| Crystal | Space group | System | Method | Remark | Volume per atom [Å3/atom] | measured |
|---|---|---|---|---|---|---|
| GeSb2P2I2 | R3m | - | PET-MAD-S 1.6 (machine-learned potential) | - | 27.5 | - |
| FeCoSi4 | R-3m | at p = 10 GPa | rev-vdW-DF2 | - | 12.3 | - |
| CuAsF4 | Cmmm | at p = 3 GPa | CHGNet 0.3.0 (machine-learned potential) | - | 13.4 | - |
| Ba5P4 | Pnma | uniaxial strain ∥ [001]: +1.6% | CHGNet 0.3.0+D3(BJ) (machine-learned potential) | doubtful | 31.9 | unstrained Ba5P4 (Pnma): volume 32.10 Å³/atom (diffraction) |
| SnGe3Si2N8 | Pm | - | MACE-MPA-0+D3(BJ) (machine-learned potential) | - | 12.3 | - |
| Tl4GeSnF12 | P-3m1 | - | MACE-MPA-0 (machine-learned potential) | - | 17.8 | - |
| 6H-ZnS | - | initial symmetry P63mc, configuration 2 | DFT-PBE | - | 20.1 | ZnS (10-layer polytype, P63mc): volume 19.76 Å³/atom (diffraction) |
| InBi3Te3 | R3m | ε_biax = +3% in the (0001) plane | optB88-vdW | - | 35.9 | - |